According to r²SCAN+U, KAg₂₃Ni₇InF₄₈ (space group P1) has an average volume per atom of 13.6 Å3/atom.
According to r²SCAN+rVV10, YBiO (space group P4/nmm) has an average volume per atom of 21.3 Å3/atom.
At the HSEsol level, CsPb₂Nb₃O₁₀ (space group Pmc2₁) shows an average volume per atom of 14.8 Å3/atom.
According to r²SCAN, Y2Zr4C3N3 (space group P21/m) has an average volume per atom of 13.4 Å3/atom.
At the PBEsol level, Li₄Ta₃W₄Re₃N₁₆ (space group Amm2) shows an average volume per atom of 9.8 Å3/atom.
According to r²SCAN, LaYB₂O₆ (space group P1̄) has an average volume per atom of 11.8 Å3/atom.
According to r²SCAN+rVV10, Au₇SnRuSb₇F₄₈ (space group P1) has an average volume per atom of 14.4 Å3/atom.
At the r²SCAN level, Ba₇Ti₃₂TeO₇₂ (space group Amm2) shows an average volume per atom of 12.5 Å3/atom.
At the r²SCAN level, LiNiAlBr6 (space group C2) shows an average volume per atom of 25.7 Å3/atom.
According to r²SCAN, Sr10As2Se7 (space group C2/m) has an average volume per atom of 32.0 Å3/atom.
According to r²SCAN, Mg₁₁Zn₄TiS₁₆ (space group I4̄2m) has an average volume per atom of 21.9 Å3/atom.
According to r²SCANh, SrTe₂O₇ (space group P2₁2₁2₁) has an average volume per atom of 14.7 Å3/atom.
At the r²SCAN level, LiBC (space group P6̄m2) shows an average volume per atom of 7.7 Å3/atom.
At the r²SCAN level, CoNi5Ge3 (space group P63/mcm) shows an average volume per atom of 11.5 Å3/atom.
At the r²SCAN level, D019 WIr₃ shows an average volume per atom of 14.4 Å3/atom. Experiment gives it a volume of 14.35 Å³/atom (diffraction).
At the r²SCAN level, Sr2PtHfO6 (space group P21/c) shows an average volume per atom of 12.9 Å3/atom.
At the r²SCAN level, La₃SmNi₄ (space group P3m1) shows an average volume per atom of 25.5 Å3/atom.
According to revTPSS, W₄Al (space group I4/m) has an average volume per atom of 15.4 Å3/atom.
At the r²SCAN level, MnNi₅ (space group Cmmm) shows an average volume per atom of 11.0 Å3/atom.
According to r²SCAN, Ta₂NbO₃ (space group P4/mmm) has an average volume per atom of 12.4 Å3/atom.
According to r²SCAN, Ta₃Au₄N₂ (space group P6₃/mmc) has an average volume per atom of 14.6 Å3/atom.
According to r²SCAN, YSnSi (space group Cmcm) has an average volume per atom of 23.3 Å3/atom.
At the r²SCAN level, corundum-type Ti2O3 (space group R-3c) shows an average volume per atom of 10.3 Å3/atom. Experimentally, it has a volume of 10.44 Å³/atom (diffraction).
At the r²SCAN level, wülfingite (Zn(OH)₂) shows an average volume per atom of 10.4 Å3/atom. Measurements on Zn(OH)2 (P212121) find a volume of 10.69 Å³/atom (diffraction).